First-principles data

formula; space group; system; functional; volume [A^3/atom]; lab value
CaZn3Mn4O12; Im-3; -; PBE+U; 10.1; -
NiHfF6; Fm-3m; -; PBE+U; 16.5; -
LaPd2Ge2; I4/mmm; -; LDA; 18.6; -
ScGe2NbO6; Amm2; -; PET-MAD-S 1.6 (machine-learned potential); 13.6; -
B1 zirconium(III) nitride; -; under uniaxial strain of +0.75% in the [001] direction; PBEsol; 11.9; unstrained ZrN (Fm-3m): volume = 11.99 Å³/atom (diffraction)
Cu (copper); -; at 8 GPa; r2SCAN+D3(BJ); 10.8; Cu (Fm-3m) at ambient pressure: volume = 11.49 Å³/atom (180 K, diffraction)
Pb3FeN3; P63/m; -; LDA; 17.9; -
Pb2ScNbO6 (PSN); P4/mmm; -; PBEsol; 13.3; -